First-principles data

Calculations on In2CdSe4 [I-42m, no. 121] with PBEsol yield a volume per atom of 28.0 Å3/atom. Calculations on SnPbLi2S2Se2 [C2, no. 5] with HSE06 yield a theoretical bandgap of 2.55 eV. With HSE06, we obtain for YAcNa2S4 [P2/m, no. 10] a theoretical bandgap of 3.41 eV. Calculations on L10 PtCo [P4/mmm, no. 123] (-2% axial strain in the [001] direction) with TM yield a density of electronic states g(E) within roughly 0.2 eV on either side of the Fermi level of 0.898 states/eV per atom, a mean Fermi velocity ⟨vF⟩ of 4.215 10⁵ m/s, a DOS spin polarization near EF of -56.43 %, a maximum local spin moment of 1.934 μB, a total energy per atom referenced to zero strain of 3.931 meV atom⁻¹ and a stress along the uniaxial loading direction (positive for tension) of -4.625 GPa. Measurements on PtCo (P4/mmm) find an ordered moment of 1.7 μB (for Co, on a powder). Calculations on Cd2Mg2SSe3 [P3m1, no. 156] with PBEsol yield an elastic stiffness coefficient c13 of 37.77 GPa, an elastic stiffness coefficient c33 of 78.17 GPa, an elastic stiffness coefficient c44 of 13.56 GPa, a ν (Hill average) of 0.366, an aggregate compressional wave velocity VP of 4.095 km/s and a transverse elastic wave velocity in the polycrystal of 1.884 km/s. With PBEsol, we obtain for Nb2TiSi2C5 [P3m1, no. 156] a volume per atom of 12.2 Å3/atom. Calculations on IrRu2 [P-6m2, no. 187] with rSCAN yield a density of electronic states g(E) within roughly 0.2 eV on either side of the Fermi level of 0.793 states/eV per atom. With PBEsol, we obtain for Pb7S2SeTe4 [R3m] a Debye temperature derived from elastic moduli of 197.3 K. With vdW-DF-C09, we obtain for RbY2TlTe4 [P-6m2] an average electron effective mass of 0.54 m_0. Calculations on AlPd5Ge [P4/mmm, no. 123] (same cell size and shape as Pd5SnGe) with r²SCAN yield a mean nearest-neighbor separation of 2.613 Å and a mean distance between the aluminum site and the 12 closest atoms of 2.803 Å. Calculations on CdHg6S7 [R3m] with r²SCAN yield a mass density of 7.040 g cm⁻³, a mean nearest-neighbor separation of 2.562 Å, an a-axis length of 4.189 Å, a c of 71.73 Å and a mean distance between the mercury site and the 4 closest atoms of 2.566 Å. Calculations on NbLaBa2O6 [C2/m, no. 12] with SevenNet-0 (machine-learned potential) yield a volume per atom of 16.7 Å3/atom. Experimentally, it has a volume of 15.61 Å³/atom (300 K, diffraction). Calculations on B2 RuSi (-3.6% axial strain in the [111] direction) with PET-OMAD-S (machine-learned potential) yield a total energy per atom referenced to zero strain of 14.87 meV atom⁻¹ and a stress along the uniaxial loading direction (positive for tension) of -11.63 GPa. With PBEsol, we obtain for AlSc2N3 [Immm, no. 71] (pressure: 2 GPa) a volume per atom of 10.2 Å3/atom. With PBEsol, we obtain for CdHg4Se4Te [Imm2, no. 44] a theoretical bandgap of 0.00 eV. Calculations on Bi3Mg4Cs [P4/mmm, no. 123] with PET-MAD-S 1.6 (machine-learned potential) yield a lowest Γ-point phonon frequency excluding acoustic modes (imaginary reported as negative) of 39.64 cm⁻¹.